Computed values

Formula  Space group  Case  Method  Remark  Result  experiment
Ga2La  P6/mmm, #191  same cell size and shape as YGa2  PW91  -  density of states within about 0.2 eV of the Fermi level 0.605 states/eV per atom; mean Fermi velocity 4.302 10⁵ m/s; shear modulus (Hill average) 65.39 GPa; Young's modulus (Hill average) 164.0 GPa; elastic constant C11 219.2 GPa; elastic constant C12 65.24 GPa  -
LaSi6  P4/nbm, #125  -  MACE-MPA-0 (machine-learned potential)  -  elastic constant C44 18.83 GPa; Poisson's ratio (Hill average) 0.377; longitudinal speed of sound in a polycrystal 5.777 km/s; transverse speed of sound in a polycrystal 2.568 km/s; elastic Debye temperature 327.9 K  -
FePtGa2  P4/mmm  -  PBEsol  -  theoretical band gap 0.00 eV  -
Bi5Sb3  R3m, #160  external pressure of 3 GPa  LDA  -  volume 30.3 Å³/atom  -
HfWO4  Cmmm, #65  -  PBE  -  volume 12.2 Å³/atom  -
CuPt-ordered GaInP2  R3m, #160  biaxially strained by -3.6% in the (10-10) plane  PBE+D3  -  theoretical smallest direct gap 0.493 eV  unstrained Ga0.5In0.5P (CuPt-ordered, R3m): band gap 1.85 eV (298 K, ordered alloy, smallest gap observed)
Sn3SeTe2  P-3m1, #164  -  PBEsol  -  volume 29.4 Å³/atom  -
MoTiN  I41md, #109  -  SCAN  -  density of states within about 0.2 eV of the Fermi level 0.769 states/eV per atom  -
NaLaZr2O6  I-42m  +3% biaxial strain in the (001) plane, other dimensions held  PBE  -  theoretical band gap 3.49 eV  -
MoZrS4  P-6m2, #187  -  r²SCAN  doubtful  density of states within about 0.2 eV of the Fermi level 0.146 states/eV per atom  -
GeSiS4  I-4  -  PET-OMat-S (machine-learned potential)  -  volume 24.5 Å³/atom  -
In6Se7  P21/m  -  PBEsol  -  energy of formation -0.48 eV/atom  -
B32 AlLi  -  -  r²SCAN  -  density of states within about 0.2 eV of the Fermi level 0.154 states/eV per atom; mean Fermi velocity 5.254 10⁵ m/s; shear modulus (Hill average) 40.28 GPa; Young's modulus (Hill average) 94.95 GPa; elastic constant C11 78.31 GPa; elastic constant C12 34.72 GPa  -
Ta2O5  Cm, #8  -  PBE0@PBE  -  theoretical smallest direct gap 5.687 eV  Ta2O5 (Amm2): band gap 4.0 eV (powder, diffuse reflectance)
Al8Se5S3  Pm, #6  biaxially strained by +2.4% in the (001) plane  GLLB-SC  -  theoretical smallest direct gap 2.053 eV  -
Rh6MgP4  P-6m2, #187  -  r²SCAN  doubtful: it includes the strain energy of another functional's geometry  energy of formation -0.79 eV/atom  -
ZnHgCd2Se4  P3m1, #156  -  SevenNet-0 (machine-learned potential)  without LO-TO splitting  top optical phonon 194 cm-1  -
ZnO  F-43m  -2% biaxial strain in the (111) plane  PBE  -  lowest optical phonon at the zone centre (negative if imaginary) 376.4 cm⁻¹  -
Hf3ZrSr4O12  Pmmm, #47  external pressure of 2 GPa  HSE03  -  theoretical band gap 4.89 eV  -
Ni3Pd2Co3  Pm, #6  biaxially strained by -1% in the (001) plane  MACE-MPA-0 (machine-learned potential)  -  energy relative to the unstrained cell 3.003 meV/atom; mean in-plane stress, positive in tension -4.048 GPa  -
η-Sn4Au  Ccce, #68  biaxially strained by -1.5% in the (001) plane  PBE  -  density of states within about 0.2 eV of the Fermi level 0.436 states/eV per atom; mean in-plane stress, positive in tension -1.126 GPa  -
BiCl3  -  2D slab, same cell size and shape as YCl3  HSEsol  -  electron affinity 4.01 eV  -
GaScN2  R-3m, #166  same cell size and shape as InGaN2  PBE  -  mean distance to the nearest neighbour 2.239 Å; mean distance from the Sc site to its 6 nearest neighbours 2.274 Å  -
WTi2SnS8  C2/m  +2% uniaxial strain along [001], other dimensions held  PET-MAD-S 1.6 (machine-learned potential)  -  energy relative to the unstrained cell 1.756 meV/atom; uniaxial stress, positive in tension 0.995 GPa  -
Al4AsSb3  I-42m, #121  +2.4% (001) biaxial strain, out-of-plane dimension fixed  PBEsol  -  theoretical smallest direct gap 0.811 eV  -
V4SrCs2O12  P4/mmm, #123  -  r²SCAN  -  hole mass (harmonic mean over directions) 2.828 m_e  -
AgLiCl2  R-3m, #166  -  r²SCAN  -  lattice constant a 3.750 Å; lattice constant c 18.93 Å; density 4.012 g/cm³; mean distance to the nearest neighbour 2.638 Å  -
Pb6SSe2Te3  C2/m  -  LAK  doubtful  mean electron mass 0.17 m_e  -
WHfO5  Pmn21, #31  -  PBE  -  mean electron mass 0.62 m_e  -
Mo2TaCN2  P-6m2, #187  -  PBEsol  -  lowest optical phonon at the zone centre (negative if imaginary) 140.8 cm⁻¹  -
SiO2  P6222, #180  -  GW (G0W0 from PBE)  -  theoretical band gap 8.65 eV  SiO2 (phase not stated): band gap 9.0 eV (indirect)
ZrHfN2  P-6m2, #187  -  LAK  -  volume 12.1 Å³/atom  -